r2SCAN gives Ta2W2CN3 (space group Cmm2, No. 35) an average DOS within approximately ±0.4 eV of the Fermi level of 0.236 states/eV per atom.

LDA predicts that a sheet of W2MoS4Se2 (space group Cm) (1 layer) (remark: doubtful) has an ionization energy of 6.09 eV.

r2SCAN gives a barium-on-thorium substitution in ThCN (space group C2/m) (1/8 substitution) (remark: doubtful: the moment doesn't fit the electron count, so bands are partly filled on this k-mesh) a computed width of the largest electronic gap close to EF of 1.948 eV and a computed electronic gap between occupied and empty levels of 0.000 eV.

PBE predicts that neutral v(Si) in β-NaFeO2-type magnesium silicon nitride (32-atom cell, μi = μi(pure element)) (remark: doubtful: it includes the strain energy of another functional's geometry) has a ΔEf of 11.35 eV.

r2SCAN gives Ca4SeS3O12 (space group Pm, No. 6) (remark: doubtful: it includes the strain energy of another functional's geometry) a formation enthalpy of -2.25 eV atom⁻¹.

PBE+D3 predicts that Ge(Si) in 1H-CaAlSi (space group P-6m2, No. 187) (1 out of 8) has an average DOS within approximately ±0.4 eV of the Fermi level of 0.333 states/eV per atom.

PBE predicts that ordered Sn0.25Ge0.75(11-20) surface (space group R3m, No. 160) (6.4 Å layer with hydrogen surface passivation) has an ionization energy of 4.67 eV.

r²SCAN+SOC gives a neutral Te vacancy (site 3 of 5) in Ge2Sb2Te5 (space group Cm) (36-atom cell, from the pure elements) (remark: doubtful: it includes the strain energy of another functional's geometry) a ΔEf of 1.41 eV.

PBEsol predicts that Fe2PtPd(110) surface (space group Pmmm, No. 47) (4.3 Å thin film) has an average nearest-neighbour interatomic distance of 2.505 angstrom, a film thickness (nucleus to nucleus) of 2.284 angstrom and a shortest interatomic contact of 2.460 angstrom.

PBE predicts that thortveitite-type copper(II) pyrophosphate(110) surface (15.6 Å thin film) has an average nearest-neighbour interatomic distance of 1.613 angstrom, a film thickness (nucleus to nucleus) of 14.20 angstrom and a shortest interatomic contact of 1.524 angstrom.

MS2 gives a sheet of HfSeTe (space group P3m1) (1 layer) an average DOS within approximately ±0.2 eV of the Fermi level of 0.202 states/eV per atom.

PBE predicts that CrB-type strontium monosilicide has an average DOS within approximately ±0.2 eV of the Fermi level of 0.377 states/eV per atom.

r2SCAN predicts that neutral v(Ir) in IrPt3Si4 (space group Pm, No. 6) (supercell size: 32 atoms) has an average DOS within approximately ±0.4 eV of the Fermi level of 0.193 states/eV per atom.

PBE gives Ge2SbGaTe5 (space group P3m1) an average DOS within approximately ±0.4 eV of the Fermi level of 0.328 states/eV per atom.

PBE predicts that TaNbO5 (space group Cm, No. 8) has a cell length a of 13.05 angstrom, a b of 3.860 angstrom, a c lattice constant of 3.952 angstrom, a mass per unit volume of 5.904 g cm⁻³, an average nearest-neighbour interatomic distance of 1.886 angstrom and a β (conventional cell) of 90.51 degrees.

MACE-MPA-0 (machine-learned potential) predicts that Li2H2SO5 (space group P2_1, No. 4) has an atomic volume of 11.1 A^3/atom. Experiment gives it a volume of 10.33 Å³/atom (diffraction).

PBE gives neutral Al(Ni) (8-fold site) in Ru2CoNi3Al6 (space group Cmmm, No. 65) (supercell size: 36 atoms) an average DOS within approximately ±0.4 eV of the Fermi level of 0.450 states/eV per atom.

LDA predicts that I(Te) (next to 3 Sc) in Sc2Ge2Te5 (space group P-3m1, No. 164) (1 out of 20) (remark: doubtful: it includes the strain energy of another functional's geometry) has a substitutional energy of -0.53 eV.

PBEsol predicts that neutral v(Ga) in ordered Sc0.5Ga0.5N (space group R-3m, No. 166) (28-atom cell, μi = μi(pure element)) has a ΔEf of 5.63 eV.

HSE06@PBE gives ZnSnO3 (zinc metastannate) (space group C2/m, No. 12) a computed lowest direct bandgap of 2.447 eV. Experimentally, ZnSnO3 (R-3) has a band gap of 3.7 eV (powder, optical absorption).

PBEsol predicts that As(Se) in a sheet of HfNbSeSTe2 (1 out of 6) has an average DOS within approximately ±0.4 eV of the Fermi level of 0.462 states/eV per atom.

PBE gives Nb2C (space group Pnma) an average DOS within approximately ±0.4 eV of the Fermi level of 0.432 states/eV per atom.

PET-OMat-S (machine-learned potential) gives ordered NiGe0.5Si0.5(010) surface (space group Pmc2_1, No. 26) (17.2 Å thin film) a surface energy γ of 1.80 J/m².

LDA gives a freestanding sheet of 1T-titanium diselenide (1L) (remark: doubtful) a workfunction of 5.58 eV.

PBE gives ordered CaHf0.5Zr0.5S3 (space group R3, No. 146) a mass per unit volume of 3.770 g cm⁻³, an average nearest-neighbour interatomic distance of 2.600 angstrom, a cell length a of 6.795 angstrom, a c lattice constant of 17.92 angstrom, a mean interatomic distance between zirconium and its 6 nearest neighbouring atoms of 2.592 angstrom and a mean interatomic distance between hafnium and its 6 nearest neighbouring atoms of 2.566 angstrom.

LDA predicts that the (0001) face of K3P (potassium phosphide) (space group P6_3/mmc, No. 194) (4.9 Å thin film) has a surface energy γ of 0.26 J/m².

r²SCAN+D4 gives neutral v(O) in Ca3Cu2O4Cl2 (space group I4/mmm, No. 139) (44-atom cell, μi = μi(pure element)) (remark: doubtful: it includes the strain energy of another functional's geometry) a ΔEf of 3.07 eV.

RPBE gives the (100) surface of Sn2SSe (space group Pmn21) (8.2 Å film) (remark: doubtful: it includes the strain energy of another functional's geometry) a surface energy γ of 0.14 J/m².

r2SCAN gives ordered Mg0.5Zn0.5SiO3 (space group R3, No. 146) an atomic volume of 8.9 A^3/atom.

PBEsol predicts that Zr3RhCu2(100) surface (space group Cmmm, No. 65) (4.5 Å thin film) has an average nearest-neighbour interatomic distance of 2.610 angstrom, a film thickness (nucleus to nucleus) of 2.619 angstrom and a shortest interatomic contact of 2.560 angstrom.

AM05 gives a thin film exposing the (10-11) face of BaCd2Sb2 (thickness: approx. 7 Å, indexing: ordered cell, substitution: Sr for outermost Ba) an ionization energy of 4.07 eV.

PBE gives the (001) face of TiSe (titanium monoselenide) (space group Pnma, No. 62) (12.5 Å thin film) a surface energy γ of 1.08 J/m².